Calculations on CsCoS2 (Immm) ((100) in-plane biaxial strain of -1.5%) with PBEsol+DMFT yield a largest screened d-shell local moment in the paramagnetic phase of 0.663 Bohr magnetons, a largest instantaneous d-shell magnetic moment of 1.661 Bohr magnetons and a quasiparticle mass enhancement of 1.649.
With DFT (r2SCAN), we obtain for ordered PuAs0.75P0.25 (Pm-3m) ((001) in-plane biaxial strain of +1%) a V/N of 25.7 Å^3/atom.
With DFT (r2SCAN), we obtain for Cr3Si-type Nb3Si ((111) in-plane biaxial strain of -2.4%) a DOS near E_F (about ±0.2 eV) of 1.148 states/eV per atom, an E_strain of 18.50 meV/atom and an average of the two in-plane principal stresses (tension taken as positive) of -7.824 GPa.
Calculations on ordered MgMnS1.5Se0.5 (R-3m) with DFT (r2SCAN) (remark: not the ground state) yield a V/N of 18.3 Å^3/atom.
With DFT (r2SCAN), we obtain for NbWFe2Co8 (P-4m2) a net spin moment of 1.36 μB/atom.
Calculations on antiperovskite Ca3SnO (Pm-3m) (+0.75% biaxial strain in the (110) plane) with DFT (r2SCAN) yield a density ρ of 3.720 g cm⁻³, an average nearest-neighbor distance of 2.618 Å, a minimum first-shell distance around O of 2.419 Å, a d_max from O to its first coordination shell of 2.431 Å and a strain perpendicular to the (110) plane of -0.278 %.
Calculations on CoAu2Ni2 (I4mm) with EAM (force field) yield a G_VRH of 36.23 GPa, a VRH Young's modulus of 100.5 GPa, an elastic stiffness constant C11 of 200.9 GPa, an elastic stiffness constant C12 of 114.0 GPa, an elastic stiffness constant C13 of 141.2 GPa and an elastic stiffness constant C33 of 146.8 GPa.
With HSE12s, we obtain for ordered InGaSn0.5Ge0.5Se3 (Amm2) ((001) in-plane biaxial strain of +0.75%) a DOS near E_F (about ±0.4 eV) of 0.326 states/eV per atom.
With PBEsol+D3(BJ), we obtain for C4H15B11Br6Ge (P-1) (remark: doubtful) a hole conductivity effective mass (directional harmonic mean) of 2.544 m₀.
With vdW-DF-C09, we obtain for ordered Mg0.5Zn0.5Se0.75Te0.25 (C2) a CBM effective mass of 0.14 m₀.
With DFT-PBEsol, we obtain for La2O3 (P-3m1) (lattice fixed to that of Pu2O3) a calculated band gap of 3.58 eV. When unstrained La2O3 (P-3m1) is measured, the band gap is 5.5 eV (optical edge).
Calculations on ordered Sr2Zn0.5Cd0.5Si2OS6 (P-4) (+3% uniaxial strain parallel to [100]) with DFT-PBEsol yield a V/N of 22.6 Å^3/atom.
With DFT (r2SCAN), we obtain for Ir2CuAl4 (R-3m) a V/N of 14.6 Å^3/atom.
With GAM, we obtain for ZnPd2In (P63/mmc) a ΔE relative to Fm-3m of 277.2 meV/atom.
Calculations on Mn2Ga3 (P-3m1) ((0001) in-plane biaxial strain of -1.2%) with DFT-PBEsol yield a DOS near E_F (about ±0.2 eV) of 0.643 states/eV per atom, a spin polarisation near the Fermi level of 29.06 %, a highest spin magnetic moment among all atomic sites of 1.647 Bohr magnetons, a MAE (positive for easy axis) of 0.026 meV/atom, a K_u of 0.300 MJ/m³ and an orbital magnetic moment μ_L of the most magnetic species of 0.020 Bohr magnetons.
Calculations on Ag3AlGa2S6 (P31c) with DFT-PBEsol yield a CBM effective mass of 0.34 m₀.
Calculations on ordered YPt2In0.5Ga0.5 (P-3m1) with hybrid DFT (HSE06) yield a DOS near E_F (about ±0.2 eV) of 0.423 states/eV per atom.
Calculations on CrCu3 (I4/mmm) with DFT-PBEsol yield a VRH Young's modulus of 177.0 GPa, a max. Γ phonon freq. (computed cell) of 273.3 cm^-1, a Voigt-Reuss-Hill Poisson ratio ν_VRH of 0.305, a polycrystalline P-wave velocity of 5.360 km s⁻¹, a v_t (polycrystal) of 2.840 km s⁻¹ and an elastic-constant Debye temperature T_D of 413.1 K.
Calculations on PbMgSe2 (P4/mmm) with DFT (r2SCAN) yield a ΔE_f of -0.59 eV per atom.
With hybrid DFT (HSE06), we obtain for AgBr (P63mc) (at a pressure of 3 GPa) a calculated minimum direct energy gap of 2.139 eV. In the lab, AgBr (phase not stated) at ambient pressure shows a smallest direct gap of 4.44 eV (4.2 K, exciton peak plus binding energy, optical absorption).
Calculations on Zr2MoAg (P4/mmm) with N12 yield a V/N of 19.2 Å^3/atom.
With HSEsol, we obtain for α-MnSO4 ((001) in-plane biaxial strain of -3.6%) a highest spin magnetic moment among all atomic sites of 4.624 Bohr magnetons. Experiment gives unstrained MnSO4 (orthorhombic, Cmcm) an ordered moment of 4.8 μB (for Mn, 4.2 K).
Calculations on LiTiPt2 (P4/mmm) with DFT-PBEsol yield a density ρ of 13.13 g cm⁻³, a unit cell dimension a of 3.172 Å, a lattice parameter c of 5.592 Å and a ⟨d_NN⟩ (Ti site, 12-fold coordination) of 2.766 Å.
Calculations on ordered Ba0.5Sr0.5LiP (P-3m1) with MACE-MPA-0 (machine-learned potential) yield an elastic stiffness constant C44 of 28.22 GPa, a Voigt-Reuss-Hill Poisson ratio ν_VRH of 0.244, a polycrystalline P-wave velocity of 4.915 km s⁻¹, a v_t (polycrystal) of 2.860 km s⁻¹ and an elastic-constant Debye temperature T_D of 327.6 K.